Crystal  Symmetry  Case  Theory  Remark  Volume [Å³/atom]  lab value
Pt3NbSe2Te6  P3m1  -  rVV10  -  26  -
MoW3O12  Pm  under biaxial strain of +0.8% in the (001) plane  PBEsol  -  14  -
Na2AsH  I4mm  -  LDA  -  20  -
YSc4InN6  P-3m1  -  PET-OMAD-S (machine-learned potential)  -  12  -
CuIrNi2Al4  Pmm2  -  MS-B86bl  -  13  -
greenockite (CdS)  -  uniaxial strain ∥ [1-100]: -1.5%  PBEsol  -  25  unstrained CdS (P63mc): volume = 25.12 Å³/atom (diffraction)
NaBiS2  Pm  -  PET-OMat-S (machine-learned potential)  -  25  -
Na2Bi2O2SSe  P4mm  -  BLYP  -  21  -
NbNi4Ga  C2/m  under biaxial strain of +1% in the (010) plane  HSE06  doubtful: it relaxed to a cell whose proportions differ from the given one's by over 8%  12  -
LaLiO2  P63/mmc  -  WC  -  18  -
Ca2Cu3Ga  Cm  -  r2SCAN  -  19  -
Ti2CN  P3m1  -  PBEsol  -  10  -
Ba2Cu2HfSe5  C2/m  -  HISS  -  25  -
ScZrIr2  C2/m  -  r2SCAN  -  17  -
3R-MoS2  R3m  +2% uniaxial strain along [0001]  GFN1-xTB (tight binding)  doubtful: it relaxed to a cell whose proportions differ from the given one's by over 8%  18  unstrained MoS2 (R3m): volume = 17.73 Å³/atom (diffraction)
chalcopyrite AgAlS2  -  -  optPBE-vdW  -  22  volume = 20.80 Å³/atom (diffraction)
Pd2GaAl2  P-3m1  -  SevenNet-l3i5 (machine-learned potential)  -  17  -
tetragonal BaPbO3  I4/mcm  -2% biaxial strain in the (100) plane  PBE0  -  15  unstrained BaPbO3 (C2/m): volume = 15.47 Å³/atom (diffraction)
BeMg3Se4  I-42m  -  HSE06  -  24  -
Zn5CdSe6  P31m  -  Stillinger-Weber (force field)  -  24  -
CuSi  Immm  at p = 10 GPa  AM05  -  13  -
rock-salt SnP  Fm-3m  -  LDA  -  20  -
NbTe4  P4/mcc  -  r2SCAN  -  30  volume = 27.67 Å³/atom (diffraction)
Cs2SrF4  I4/mmm  -  r2SCAN+rVV10+SOC  -  23  -